Computed values

formula & symmetry & system & functional & remark & result & expt. \\
\hline
YMn6Sn6 & P6/mmm & - & r²SCAN+rVV10 & - & density 7.52 g/cm^3; ΔE vs. competing phases -1 meV atom⁻¹; cohesive energy 3.76 eV atom⁻¹; electronic density of states at the Fermi level N(E$_F$) 0.69 per eV per atom & - \\
MgBeSiO4 & I-4 & - & DFT (PBE) & - & density 2.83 g/cm^3; ΔE vs. competing phases 39 meV atom⁻¹; cohesive energy 5.93 eV atom⁻¹ & - \\
Sr3Ir2O9 & R-3m & - & PET-OMat, harmonic, on a structure that the potential relaxed and DFT didn't & - & wavenumber of the lowest-lying q = 0 optical phonon computed with an ML potential (negative for an unstable mode) -133 cm^-1; maximum phonon frequency at Γ from a machine-learned interatomic potential (no NAC) 737 cm^-1; lowest phonon frequency at cell-doubling wavevectors from a machine-learning potential (negative if imaginary) -122 cm^-1; imaginary soft-mode frequency from an ML potential (most negative value, 0 if none) -133 cm^-1; maximum phonon frequency (machine-learning potential) 741 cm^-1 & - \\
Rb$_4$BeP$_2$ & R$\bar{3}$m, rhombohedral & - & HSE06 hybrid DFT & - & calculated minimum direct band gap 1.75 eV & - \\
NaNO$_3$ & Cc, monoclinic & - & r2SCAN meta-GGA & - & V/N 12.1 Å^3/atom & NaNO3 (R-3c): volume = 12.50 Å³/atom (diffraction) \\
NaB$_3$P & P$\bar{3}$m1, trigonal & - & HSE06 hybrid DFT & - & magnetic moment 0.00 Bohr magnetons per atom & - \\
MnRhZn & P4/mmm, tetragonal & - & r2SCAN meta-GGA & - & formation energy per atom -0.40 eV atom⁻¹ & - \\
Na$_2$TlBi & Fm$\bar{3}$m, cubic & temperature: 300, doping: 20 & a constant relaxation time in r²SCAN with spin-orbit coupling & - & n-type Seebeck coefficient S (CRTA, n = 10²⁰ cm⁻³, T = 300 K) -44 uV/K; Seebeck coefficient at 300 K and a hole concentration of 10²⁰ cm⁻³ in the constant relaxation time approximation 90 uV/K & - \\
NaMn4O8 & P42/m & - & r²SCAN+U & the magnetic order is undecided & magnetic moment 0.00 Bohr magnetons per atom & - \\
BeCr$_2$S$_4$ & Pnma, orthorhombic & - & r2SCAN meta-GGA & - & V/N 16.5 Å^3/atom & - \\
Li$_2$Fe$_3$Ni$_9$P$_7$ & P$\bar{6}$, hexagonal & - & DFT (PBEsol) & - & density 6.46 g/cm^3; electronic density of states at the Fermi level N(E$_F$) 0.55 per eV per atom & - \\
Mn$_3$O(CN$_2$)$_2$ & P$\bar{3}$m1, trigonal & - & PBE+U & - & static ε$_r$ 17.6 & - \\
B2 YMg & Pm-3m & - & r2SCAN meta-GGA & - & V/N 27.8 Å^3/atom & volume = 27.65 Å³/atom (diffraction) \\
θ-Al$_2$O$_3$ & C2/m, monoclinic & - & DFT (PBE) & - & density 3.51 g/cm^3; ΔE vs. competing phases 9 meV atom⁻¹; cohesive energy 6.22 eV atom⁻¹ & density = 3.56 g/cm³ (θ, monoclinic); Al2O3 (phase not stated): cohesive energy = 6.33 eV per atom (atomization enthalpy at 298 K, from measured heats, thermochemical cycle) \\
La$_3$NbSb$_5$ & P6$_3$/mcm, hexagonal & - & DFT (PBE) & - & magnetic moment 0.00 Bohr magnetons per atom & - \\
Ti4ON3 & Pm-3m & - & DFT (PBE) & - & density 5.38 g/cm^3; cohesive energy 6.88 eV atom⁻¹; electronic density of states at the Fermi level N(E$_F$) 0.49 per eV per atom & - \\